DFT results

Within r2SCAN+rVV10, Cs2H2Po (space group C2/c) is found to have an average volume per atom of 36 Å³ per atom.
Sc9MgIn2 (space group P4/mmm) was studied in r2SCAN, where its average volume per atom equals 24 Å³ per atom.
Within r2SCAN+rVV10, SrCuThSe4 (space group P21/m) is found to have an average volume per atom of 25 Å³ per atom.
CaMg3Pd (space group Cmmm) was studied in r2SCAN, where its average volume per atom equals 23 Å³ per atom.
C24H10Cl4N2 (space group C2/c) was studied in r2SCAN+rVV10, where its average volume per atom equals 12 Å³ per atom.
Sc2V4Si5 (space group Ibam) was studied in r2SCAN, where its average volume per atom equals 14 Å³ per atom.
CrIrPd2 (space group P4/mmm) was studied in r2SCAN, where its average volume per atom equals 14 Å³ per atom.
Within r2SCAN+rVV10, Tl2CuPSe4 (space group I-4) is found to have an average volume per atom of 26 Å³ per atom.
Within r2SCAN, Ca2PdPt3Ge4 (space group P-4m2) is found to have an average volume per atom of 19 Å³ per atom.
Hf2Sb3Te (space group Cm) was studied in r2SCAN+rVV10, where its average volume per atom equals 25 Å³ per atom.
CoPd2 (space group Immm) was studied in r2SCAN, where its average volume per atom equals 14 Å³ per atom.
PdAs2 (space group C2/c) was studied in r2SCAN, where its average volume per atom equals 20 Å³ per atom. Experiment gives PdAs2 (Pa-3) a volume of 17.87 Å³/atom (diffraction).
Within r2SCAN+rVV10, Tl2InUTe4 (space group P2/m) is found to have an average volume per atom of 34 Å³ per atom.
C12H24Ca2CoN6O24 (space group P-1) was studied in r2SCAN+U+rVV10, where its average volume per atom equals 9 Å³ per atom.
Within r2SCAN, Ti5Ni2Ge (space group I4/mcm) is found to have an average volume per atom of 15 Å³ per atom.
Sc2Mg3Ag2Au (space group P-4m2) was studied in r2SCAN, where its average volume per atom equals 19 Å³ per atom.
Sr3Ag3Al2 (space group Pnma) was studied in r2SCAN, where its average volume per atom equals 27 Å³ per atom.
RbKV2Br8 (space group R-3) was studied in r2SCAN+U+rVV10, where its average volume per atom equals 35 Å³ per atom.
Within r2SCAN, YPt8Sb2 (space group C2/m) is found to have an average volume per atom of 18 Å³ per atom.
Ca2EuRuO6 (space group Pc) was studied in r2SCAN, where its average volume per atom equals 13 Å³ per atom.
Within r2SCAN, YIr6B5 (space group C2/m) is found to have an average volume per atom of 13 Å³ per atom.
Mg15Hf (space group P-6m2) was studied in r2SCAN, where its average volume per atom equals 22 Å³ per atom.
Within r2SCAN, EuTa6O16 (space group Amm2) is found to have an average volume per atom of 13 Å³ per atom.
Within r2SCAN, Sc3Ni2Zn (space group P4/mmm) is found to have an average volume per atom of 17 Å³ per atom.